Computed values

Compound, Space group, Case, Functional, Remark, Result, lab value
CdPtSn2O6, Cmmm, -1.5% uniaxial strain along [001], MACE-MPA-0 (machine-learned potential), -, atomic volume 13.0 Å^3/atom, -
ZrPtNi4, "F-43m, No. 216", at a pressure of 2.5 GPa, DFT-PBEsol, without LO-TO splitting, highest optical phonon frequency at Γ 395 cm^-1, -
CoCu2SiSe4, "I-42m, No. 121", -, DFT-HSE06, not the ground state, largest local magnetic moment (spin contribution) 2.598 Bohr magnetons, -
La2Ni8SiGe, "Immm, No. 71", -, DFT-PBEsol, -, atomic volume 14.1 Å^3/atom, -
HfSc2B6, "P6/mmm, No. 191", -, DFT-PBEsol, -, lowest zone-center optical phonon frequency (negative if imaginary) 221.7 cm^-1; basal-plane resistivity due to electron-phonon scattering at room temperature 7.418 micro-ohm cm; ρ_ph(300 K) along c 11.46 micro-ohm cm; electron-phonon coupling constant λ 0.274; electron mean free path at room temperature 15.58 nm, -
CsCaScF6, P-6, -, DFT (LDA), -, "calculated direct gap E_g,dir 5.794 eV", -
CsBrF2, "Pnnm, No. 58", "biaxial ε_∥ = +1%, (010) plane", DD-r2SCANH, -, calculated band-gap energy 7.98 eV, -
TiHfN2, "R-3m, No. 166", -, WC, -, electronic density of states near the Fermi level (within about 0.2 eV) 0.400 states/eV per atom; Fermi velocity averaged over the Fermi surface 6.403 10⁵ m/s, -
CaGeI4, "C2/m, No. 12", -, DFT-r2SCAN, -, electron band mass 0.39 m_0, -
Ba2Au4ZnGaIn2, "C222, No. 21", -, MACE-MPA-0 (machine-learned potential), -, atomic volume 25.5 Å^3/atom, -
TiTa2CN2, "P3m1, No. 156", -, DFT-PBEsol, -, ΔH_f -1.02 eV per atom, -
KGeNO, Pmmn, -, DFT-r2SCAN, -, "calculated direct gap E_g,dir 2.030 eV", -
La2Cr2O3S2, I4/mmm, -, DFT-r2SCAN, not the ground state, electronic density of states near the Fermi level (within about 0.2 eV) 0.262 states/eV per atom; near-E_F spin polarization 99.42 %, -
La2RuCuC, P4/mmm, -, r2SCAN+rVV10, -, ΔH_f -0.21 eV per atom, -
Ga2SeS, R3m, +1% biaxial strain in the (0001) plane, PBEsol on HSE06 bands with spin–orbit coupling, -, "electron mobility (directional average, 300 K) 110.5 cm²/(V s); directionally averaged electron mobility in the plane of the applied strain at room temperature 112.1 cm²/(V s); electron mobility perpendicular to the strained plane at room temperature 107.4 cm²/(V s); orientation-averaged mobility of holes at room temperature 86.69 cm²/(V s); average hole drift mobility in the plane of strain at room temperature 31.75 cm²/(V s); component of the hole mobility tensor normal to the strained plane at room temperature 196.6 cm²/(V s)", "Ga2SeS (alloy, P63/mmc): electron mobility = 80 cm²/(V s) (1.5e+12 carriers per cm³, 295 K, Hall mobility, Hall effect)"
NaCl-type MgSe, -, -2.25% axial strain in the [111] direction, PBEsol+D3, -, strain-induced change in total energy 3.644 meV/atom; uniaxial stress σ (positive in tension) -2.484 GPa, -
Pb2Zn2Se3Te, C2, -, vdW-DF, doubtful, directionally averaged hole effective mass (harmonic mean) 0.885 m_0, -
zinc-blende CdS, F-43m, -, DFT (LDA), -, calculated band-gap energy 0.79 eV, "band gap = 2.42 eV (sphalerite, 298 K)"
SrY3Zn2, "P4/mmm, No. 123", -, DFT-PBEsol, -, ΔH_f -0.16 eV per atom, -
Sr2TiSnO6, "C2/m, No. 12", -, DFT-r2SCAN, -, atomic volume 12.6 Å^3/atom, -
Sn2Si3C4Ge, "R3m, No. 160", at a pressure of 3 GPa, PET-OMAD-S (machine-learned potential), without LO-TO splitting, highest optical phonon frequency at Γ 830 cm^-1, -
Fe3Al2Ge, "P-3m1, No. 164", -, DFT-r2SCAN, doubtful, C44 -651.7 GPa; largest local magnetic moment (spin contribution) 1.121 Bohr magnetons, -
YTaAs, "I4/mmm, No. 139", "biaxial ε_∥ = +1.5%, (001) plane", PET-OMAD-S (machine-learned potential), -, atomic volume 20.2 Å^3/atom, -
Ga2Al3P3As2, "R3m, No. 160", "biaxial ε_∥ = +1%, (0001) plane", DFT-PBEsol, doubtful, ε(0) 12.2, -
SrAl2S4, "I422, No. 97", "biaxial ε_∥ = +1.6%, (110) plane", PBEsol+D3(BJ), without LO-TO splitting, highest optical phonon frequency at Γ 509 cm^-1, -
SrZnSbH, "P3m1, No. 156", -, DFT-PBEsol, -, "lowest zone-center optical phonon frequency (negative if imaginary) 110.7 cm^-1; one-third of the trace of the high-frequency dielectric tensor 11.71; n_avg (long-wavelength limit, mean over directions) 3.422", -
Fr2LuAgI3Br3, Fmm2, -, DFT-r2SCAN, -, ΔH_f -1.71 eV per atom, -
Ti2MoAl5, "Pmmm, No. 47", -, MS-PBEl, -, electronic density of states near the Fermi level (within about 0.2 eV) 0.583 states/eV per atom, -
La2H2Te2SeS, "Pm, No. 6", -, DFT-PBEsol, -, ΔH_f -1.06 eV per atom, -
NbNiCuAl, "F-43m, No. 216", -, DFT-r2SCAN, without LO-TO splitting, highest optical phonon frequency at Γ 292 cm^-1, -
TiNbMoSi5, "P4/mmm, No. 123", -, DFT-r2SCAN, -, electronic density of states near the Fermi level (within about 0.2 eV) 0.697 states/eV per atom, -
TaRuAs, "F-43m, No. 216", -, DFT (LDA), -, atomic volume 16.8 Å^3/atom, -